Calculated properties

- trigonal Cs₂₄Pr₈BiSb₁₅O₄₈ in No. 156: DFT (r2SCAN) volume 23.4 Å³ per atom
- HfZr2N4 in Pnma: DFT (r2SCAN) volume 11.7 Å³ per atom
- monoclinic Ag₂CrF₈ in No. 14: DFT (r2SCAN) volume 15.5 Å³ per atom
- cubic AgCo₂Te₄ in No. 227: DFT (r2SCAN) volume 23.5 Å³ per atom
- trigonal NaNb₆Se₈ in No. 147: DFT (r2SCAN) volume 20.6 Å³ per atom
- Er3CuGeS7 in P63: r2SCAN+rVV10 volume 19.7 Å³ per atom
- Zr20Si16B in P1, no spin: DFT (r2SCAN) volume 18.3 Å³ per atom
- Sr2Mg5Ag5 in Pmmm: r2SCAN+rVV10 volume 23.1 Å³ per atom
- tetragonal Ba₂Zn₃Ga₅ in No. 115: r2SCAN+rVV10 volume 21.7 Å³ per atom
- Nd8BiCr7O24 in P-1: r2SCAN+U volume 12.2 Å³ per atom
- orthorhombic TlTaS₃ in No. 62: DFT (r2SCAN) volume 23.7 Å³ per atom [observed: volume 22.97 Å³/atom (diffraction)]
- orthorhombic MgPt₂Ge in No. 63: DFT (r2SCAN) volume 16.1 Å³ per atom
- Sr6PbO8 in Fm-3m: DFT (r2SCAN) volume 17.7 Å³ per atom
- trigonal Mn₄Ta₂O₉ in No. 165: DFT (r2SCAN) volume 11.6 Å³ per atom
- CdBiAs in P3m1: r2SCAN+rVV10 volume 25.9 Å³ per atom
- cubic Zr₄Rh₂N in No. 227: DFT (r2SCAN) volume 17.0 Å³ per atom